1. trigonal HgMgO$_{3}$Zn in P3m1: MACE-MPA-0 (machine-learned potential) min. optical phonon freq. at Γ (imag. as negative) 29.75 1/cm
2. GaB5N4P2 in Amm2, at 4.5 GPa: GFN1-xTB (tight binding) cell volume per atom 10.5 Å³ per atom
3. trigonal Hg$_{2}$S$_{7}$SeZn$_{6}$ in P3m1, +2% isotropic strain within the (11$\bar{2}$0) plane: mBJ calculated minimum direct band gap 1.802 eV
4. wurtzite MgS, from an initial WZ structure: MACE-MPA-0 (machine-learned potential) Debye temperature Θ$_{D}$ from the average sound velocity 362.2 K
5. orthorhombic Mg$_{16}$Mn$_{7}$Tb$_{2}$ in Amm2: DFT-PBE ΔE$_{f}$ 0.26 eV per atom
6. stishovite (SiO2) in P42/mnm, +3% uniaxial strain along [100]: HSE06@PBE calculated band-gap energy 7.39 eV; vs experiment: unstrained SiO2 (P42/mnm): optical gap 8.75 eV (single crystal, 290 K, optical absorption threshold)
7. tetragonal CHfNTi in P4/mmm, +2% isotropic strain within the (001) plane: DFT-PBE (remark: without LO-TO splitting) highest phonon wavenumber at q = 0 (without LO–TO splitting) 584 1/cm
8. trigonal GaInP$_{2}$ in P3m1: r²SCAN+rVV10 shear modulus (VRH average) 41.99 GPa, E$_{VRH}$ 106.7 GPa, elastic constant C$_{11}$ 135.0 GPa, elastic constant C$_{12}$ 51.31 GPa, elastic constant C$_{13}$ 38.55 GPa
9. L12 PtNi3 in Pm-3m, at 8 GPa: DFT (LDA) (remark: without LO-TO splitting) highest phonon wavenumber at q = 0 (without LO–TO splitting) 293 1/cm
10. cubic O$_{6}$Pb$_{2}$TiZr in Fm$\bar{3}$m: SevenNet-l3i5 (machine-learned potential) cell volume per atom 13.6 Å³ per atom
11. cubic Fe$_{3}$Sb in Pm$\bar{3}$m: SevenNet-l3i5 (machine-learned potential) (remark: without LO-TO splitting) highest phonon wavenumber at q = 0 (without LO–TO splitting) 227 1/cm
12. tetragonal CoGa$_{8}$Lu$_{2}$ in P4/mmm: DFT-PBE length of lattice vector a 4.202 angstrom, c lattice constant 11.01 angstrom; vs experiment: a = 4.181, c = 10.903 Å (tetragonal Ho2CoGa8 type, powder XRD)
13. InAl2BN4 in Pm: DFT-HSE06 calculated band-gap energy 3.41 eV
14. orthorhombic MoTe$_{4}$W in Pmn2$_{1}$, -1% isotropic strain within the (001) plane: PBE+D3(BJ) length of lattice vector a 3.450 angstrom, b-axis lattice constant 6.232 angstrom, c lattice constant 13.59 angstrom, density 8.985 g/cm3, ⟨d$_{NN}$⟩ 2.736 angstrom, minimum distance from Mo to its nearest neighbors 2.709 angstrom
15. monoclinic PdPtS$_{2}$Se$_{2}$ in P2$_{1}$: rev-vdW-DF2 bulk modulus K 46 GPa
16. rhombohedral HfO$_{6}$SnZn$_{2}$ in R3, -2.4% isotropic strain within the (11$\bar{2}$0) plane: DFT-PBEsol c lattice constant 13.85 angstrom, density 7.857 g/cm3, ⟨d$_{NN}$⟩ 1.986 angstrom, minimum distance from O to its nearest neighbors 1.963 angstrom, d$_{max}$ from O to its first coordination shell 2.338 angstrom, out-of-plane strain ε$_{⊥}$ for the (11$\bar{2}$0) orientation 2.135 %
17. hexagonal As$_{2}$BeCe$_{2}$Te in P$\bar{6}$m2: DFT-PBEsol total magnetic moment per atom 0.33 Bohr magnetons per atom
18. BaMn2SbBi in P3m1: optB88-vdW density of electronic states g(E) within roughly 0.2 eV on either side of the Fermi level 0.313 states/eV per atom, maximum site-projected spin moment 3.690 μB
19. GeSi5N8 in Pm: DFT-PBEsol calculated band-gap energy 3.99 eV
20. hexagonal CuSnTi in P6$_{3}$mc, shear strain of +4.5% between the [1$\bar{1}$00] and [11$\bar{2}$0] directions: MACE-MPA-0 (machine-learned potential) E$_{strain}$ 6.552 meV per atom, stress in shear 2.716 GPa
21. AgCu in P4/mmm, -3% uniaxial strain along [001]: DFT-PBEsol cell volume per atom 14.0 Å³ per atom
22. InScN2 in P3m1, +2% biaxial strain in the (0001) plane: GW (G₀W₀@PBE) calculated band-gap energy 1.92 eV
23. cubic AlMoRu$_{2}$ in Fm$\bar{3}$m: r²SCAN+rVV10 ΔE$_{f}$ -0.34 eV per atom
24. rhombohedral C$_{5}$Si$_{4}$Sn in R3m, shear strain of +2.25% between the [1$\bar{1}$00] and [0001] directions: GFN1-xTB (tight binding) calculated minimum direct band gap 2.534 eV
25. rhombohedral HfO$_{3}$Pb in R3m, +1% isotropic strain within the (0001) plane: DFT-r2SCAN calculated minimum direct band gap 3.428 eV; vs experiment: unstrained HfO3Pb (perovskite, Pbam): band gap 3.4 eV (optical measurement)
26. C15 TaCo2 in Fd-3m: DFT (LDA) density of electronic states g(E) within roughly 0.2 eV on either side of the Fermi level 1.542 states/eV per atom, spin polarization near the Fermi level -11.79 %, maximum site-projected spin moment 0.234 μB
27. TaTiN2 in P-6: TPSS density of electronic states g(E) within roughly 0.4 eV on either side of the Fermi level 0.347 states/eV per atom
28. orthorhombic AsGaInSb in Pmm2: DFT-PBE ΔE$_{f}$ -0.18 eV per atom
29. Te$_{2}$W, nanosheet, both in-plane lattice constants changed by +1%: DFT-PBE ionization energy 4.69 eV
30. BaSrHfPbO6 in F-43m: RPBE (remark: doubtful) directionally averaged hole effective mass (harmonic mean) 1.309 mₑ
31. alpha-BeCl$_{2}$ in Ibam, +1% isotropic strain within the (100) plane: r²SCAN+D3(BJ) average electron effective mass 0.64 mₑ
32. Lu2Se3 in R-3c: TPSS (remark: doubtful: the result may have an error that comes from the set-up or the analysis) cell volume per atom 25.1 Å³ per atom